Calculations on Hf2NbSnS8 (space group P2/m, monoclinic) with r²SCAN (remark: doubtful: it includes the strain energy of another functional's geometry) yield a heat of formation of -1.29 eV per atom. With r²SCAN, we obtain for InAs (indium monoarsenide) (space group Cmcm, orthorhombic) a heat of formation of -0.13 eV per atom. When InAs (F-43m) is measured, the formation enthalpy is -58.6 kJ/mol (298 K). With vdW-DF-cx, we obtain for Ag3BiSe4 (space group I-42m) (remark: doubtful: it includes the strain energy of another functional's geometry) a heat of formation of 0.05 eV per atom. With GGA-PBEsol, we obtain for Ba2HFBr2 (space group P-4m2, tetragonal) a heat of formation of -2.39 eV per atom. Calculations on ordered GaSe0.5S0.5 (space group P21/m, monoclinic) with rev-vdW-DF2 yield a heat of formation of -0.64 eV per atom. With OFR2, we obtain for La5Cu4Al (space group P4/mmm, tetragonal) (remark: doubtful: it includes the strain energy of another functional's geometry) a heat of formation of -0.17 eV per atom. Calculations on Pb2OF2 (space group P42/nmc, tetragonal) with DFT-LDA (remark: doubtful: it includes the strain energy of another functional's geometry) yield a heat of formation of -1.96 eV per atom. With HSE, we obtain for Ca2IrRhZn4 (space group Amm2) a heat of formation of -0.41 eV per atom. Calculations on Ni4Ag3 (space group I4/mmm) with GGA-PBEsol yield a heat of formation of 0.18 eV per atom. Calculations on ScCu4As2 (space group P42/mnm, tetragonal) with r²SCAN yield a heat of formation of -0.41 eV per atom. With PBEsol+SOC, we obtain for ScSb (scandium monoantimonide) (space group P213, cubic) (remark: doubtful: it includes the strain energy of another functional's geometry) a heat of formation of -0.84 eV per atom. As measured, ScSb (Fm-3m) has a formation enthalpy of -224 kJ/mol (298 K, direct synthesis calorimetry). Calculations on CsCdAlP2 (space group C2/m, monoclinic) with WC (remark: doubtful: it includes the strain energy of another functional's geometry) yield a heat of formation of -0.46 eV per atom. Calculations on Ti5Ag3Ga2 (space group P3m1, trigonal) with PET-OMat-S (machine-learned potential) yield a heat of formation of -0.04 eV per atom. With PET-MAD-S 1.6 (machine-learned potential), we obtain for Au2CuSb (space group P4/mmm) a heat of formation of 0.11 eV per atom. With DFT-LDA, we obtain for GeSi4C4Sn (space group Cm) (remark: doubtful: it includes the strain energy of another functional's geometry) a heat of formation of 0.22 eV per atom. Calculations on ordered HgGe0.5Si0.5As2 (space group P1, triclinic) with GGA-PBEsol yield a heat of formation of 0.09 eV per atom. Calculations on Ta2Co3Al (space group Cmmm, orthorhombic) with GGA-PBEsol yield a heat of formation of -0.29 eV per atom. Calculations on MnCo4Pd (space group P3m1, trigonal) with GGA-PBEsol (remark: doubtful) yield a heat of formation of 0.09 eV per atom. With GGA-PBEsol, we obtain for LaAuS2 (space group Pc, monoclinic) a heat of formation of -1.33 eV per atom. With r²SCAN, we obtain for Sc4Co2PdZn (space group R-3m, rhombohedral) (in the ferromagnetic phase) (remark: doubtful: it includes the strain energy of another functional's geometry) a heat of formation of -0.47 eV per atom. With PET-OMat-S (machine-learned potential), we obtain for Co4CuSe8 (space group F-43m, cubic) a heat of formation of -0.29 eV per atom. Calculations on Ti3TaCd2C2 (space group P3m1, trigonal) with PET-MAD-S 1.6 (machine-learned potential) yield a heat of formation of -0.61 eV per atom. Calculations on Fe2Co3Pd2 (space group C2/m, monoclinic) with MACE-MPA-0 (machine-learned potential) yield a heat of formation of 0.05 eV per atom. Calculations on RuCo2PdNi4 (space group Pmmm, orthorhombic) with r²SCAN (remark: doubtful: it includes the strain energy of another functional's geometry) yield a heat of formation of 0.06 eV per atom. With r²SCAN, we obtain for V2N (space group P42/mnm) a heat of formation of -1.00 eV per atom. Measurements on V2N (P-31m) find a formation enthalpy of -264.5 kJ/mol (298 K). Calculations on Mn3Co4Ge (space group Cmcm, orthorhombic) with GGA-PBEsol (remark: doubtful: it relaxed to a cell whose proportions differ from the given one's by over 8%) yield a heat of formation of -0.13 eV per atom. Calculations on Ag2TiSe3 (space group Cmc21, orthorhombic) with MACE-MPA-0 (machine-learned potential) yield a heat of formation of -0.54 eV per atom. With GGA-PBEsol, we obtain for BaSrAu3Al4As (space group Pmm2, orthorhombic) a heat of formation of -0.63 eV per atom. Calculations on C8H7IO2Ru (space group P-1, triclinic) with HSE06+D3(BJ) (remark: doubtful: it includes the strain energy of another functional's geometry) yield a heat of formation of -0.26 eV per atom. With GGA-PBEsol, we obtain for CsBr3 (caesium tribromide) (space group R-3m, rhombohedral) a heat of formation of -1.12 eV per atom. Measurements on CsBr3 (Pnma) find a formation enthalpy of -432.6 kJ/mol (298.15 K, National Bureau of Standards evaluation of measurements). With DFT-LDA, we obtain for SnAu (space group Pm-3m) (remark: doubtful: it includes the strain energy of another functional's geometry) a heat of formation of -0.03 eV per atom. Experiment gives SnAu (nickel arsenide structure, P63/mmc) a formation enthalpy of -31 kJ/mol. Calculations on BaLi4Sb2 (space group R-3m, rhombohedral) with DFT-LDA (remark: doubtful: it includes the strain energy of another functional's geometry) yield a heat of formation of -0.85 eV per atom.